{"formula": "PdCuSr2Cl8", "sg": "Fmmm", "xc": "PBEsol", "remark": "not the ground state", "volume per atom [Å^3/atom]": 24}
{"formula": "CsBrF2", "sg": "R-3m", "case": "(0001) plane strained biaxially by -1.5%", "xc": "vdW-DF-C09", "volume per atom [Å^3/atom]": 22}
{"formula": "TeS2", "sg": "R-3m", "case": "(0001) plane strained biaxially by -2%", "xc": "r2SCAN+D3(BJ)", "volume per atom [Å^3/atom]": 24}
{"formula": "Ba2SrSeO6", "sg": "Fm-3m", "xc": "PBEsol", "volume per atom [Å^3/atom]": 15}
{"formula": "MgSr2TeO6", "sg": "C2/m", "xc": "LDA", "volume per atom [Å^3/atom]": 12}
{"formula": "In3CuCo", "sg": "P3m1", "xc": "r2SCAN", "volume per atom [Å^3/atom]": 18}
{"formula": "InK2I5", "sg": "C2", "xc": "PET-MAD-S 1.6 (machine-learned potential)", "volume per atom [Å^3/atom]": 50}
{"formula": "AgLa2Y", "sg": "P4mm", "xc": "MACE-MPA-0 (machine-learned potential)", "volume per atom [Å^3/atom]": 31}
{"formula": "LiGaSn", "sg": "Fmmm", "xc": "PBEsol", "volume per atom [Å^3/atom]": 21}
{"formula": "Ag3CoC6As6", "sg": "P-31m", "xc": "r2SCAN", "volume per atom [Å^3/atom]": 24}
{"formula": "PdRuSc2", "sg": "Fm-3m", "xc": "PBEsol", "volume per atom [Å^3/atom]": 16}
{"formula": "NbTiSe4", "sg": "P2/m", "case": "(001) plane strained biaxially by +2%", "xc": "r2SCAN+D3(BJ)", "volume per atom [Å^3/atom]": 22}
{"formula": "B6P2AsSb3", "sg": "P3m1", "xc": "LDA", "volume per atom [Å^3/atom]": 15}
{"formula": "AgHg3", "sg": "Cmmm", "xc": "LDA", "volume per atom [Å^3/atom]": 20}
{"formula": "Al2RhRu", "sg": "P4/mmm", "xc": "LDA", "volume per atom [Å^3/atom]": 13}
{"formula": "WRuAl2", "sg": "P4/mmm", "xc": "PET-OMat-S (machine-learned potential)", "volume per atom [Å^3/atom]": 15}
{"formula": "GaAl2EuSi", "sg": "I4mm", "xc": "r2SCAN", "volume per atom [Å^3/atom]": 19}
{"formula": "Al5P3As2", "sg": "R3m", "xc": "PBEsol", "volume per atom [Å^3/atom]": 21}
{"formula": "Al2Ni3PdHf2", "sg": "P-4m2", "xc": "PET-OMat-S (machine-learned potential)", "volume per atom [Å^3/atom]": 15}
{"formula": "V2TiS4Se2", "sg": "P-3m1", "xc": "r2SCAN+rVV10", "volume per atom [Å^3/atom]": 19}
{"formula": "ordered Na0.5Li1.5S", "sg": "P-4m2", "xc": "r2SCAN+D3(BJ)", "volume per atom [Å^3/atom]": 17}
{"formula": "NiSi2P3", "sg": "Imm2", "xc": "LDA", "volume per atom [Å^3/atom]": 17}
{"formula": "WCu4Al", "sg": "Cmmm", "xc": "MACE-MPA-0 (machine-learned potential)", "volume per atom [Å^3/atom]": 13}
{"formula": "CsCl-type LaMg", "expt.": "volume = 31.29 Å³/atom (diffraction)", "xc": "r2SCAN+D3(BJ)", "volume per atom [Å^3/atom]": 31}
{"formula": "NiPd5", "sg": "P4/mmm", "xc": "HSE06", "remark": "doubtful", "volume per atom [Å^3/atom]": 15}
{"formula": "CdScNaCl6", "sg": "P3", "xc": "r2SCAN+SOC", "volume per atom [Å^3/atom]": 22}
{"formula": "TaLaAs", "sg": "P4/nmm", "xc": "optB88-vdW", "volume per atom [Å^3/atom]": 23}
{"formula": "Mg5Zr", "sg": "P2/m", "xc": "optB86b-vdW", "volume per atom [Å^3/atom]": 22}
{"formula": "MoP", "sg": "P-6m2", "case": "+1.6% uniaxial strain along [1-100]", "expt.": "unstrained MoP (P-6m2): volume = 14.35 Å³/atom (diffraction)", "xc": "r2SCAN", "volume per atom [Å^3/atom]": 15}
{"formula": "Hf2N2Se", "sg": "P63/mmc", "xc": "r2SCAN", "volume per atom [Å^3/atom]": 15}
{"formula": "ordered In0.5Ga0.25Al0.25Sb", "sg": "P3m1", "xc": "WC", "volume per atom [Å^3/atom]": 32}
{"formula": "ordered Ca2Ta0.5Nb0.5N3", "sg": "C2", "xc": "PBEsol", "volume per atom [Å^3/atom]": 15}